DFT results

rhombohedral AuIrSn₂Zr₂ (space group R3m)
functional: LDA
calculated smallest direct gap: 1.423 eV

CdI₂, two-dimensional (2D) nanosheet, strained +1.5% along both in-plane axes
functional: WC
calculated smallest direct gap: 2.766 eV

monoclinic Hf₂SSe₃ (space group Cm)
functional: rev-vdW-DF2
calculated smallest direct gap: 0.450 eV
lab value: Hf2SSe3 (alloy, P-3m1): band gap = 1.35 eV (300 K, optical absorption edge)

tetragonal CGeSi₁₄ (space group P-42m)
functional: revPBE
remark: doubtful: the gap is so narrow that the bands may be crossed or inverted
calculated smallest direct gap: 0.324 eV

InAl2As3 (space group C222)
functional: HSE06@PBE
calculated smallest direct gap: 1.822 eV

rock-salt PbSe (space group Fm-3m)
functional: GGA-PBE
calculated smallest direct gap: 0.242 eV
lab value: smallest direct gap = 0.29 eV (rocksalt, 300 K)

Ca2Ge (space group Pnma), -1.5% biaxial strain in the (001) plane
functional: HSE06@PBE
calculated smallest direct gap: 0.787 eV

Al5PSb4 (space group R3m)
functional: PBE+D3
calculated smallest direct gap: 0.260 eV

I-AuBr (space group I41/amd), +2% biaxial strain in the (110) plane
functional: PBE+D3(BJ)
calculated smallest direct gap: 1.774 eV

CsCl-type CsH
functional: GGA-PBE
calculated smallest direct gap: 2.737 eV
lab value: CsH (Fm-3m): band gap = 4.4 eV (at zero pressure)

NaAg2PS4 (space group I-42m), -2.4% uniaxial strain along [001]
functional: HSE06@PBE
calculated smallest direct gap: 3.226 eV

monoclinic Li₃NaNb₂O₁₂Ta₂ (space group Cm), under biaxial strain of +3% in the (001) plane, other dimensions fixed
functional: GGA-PBE
calculated smallest direct gap: 3.581 eV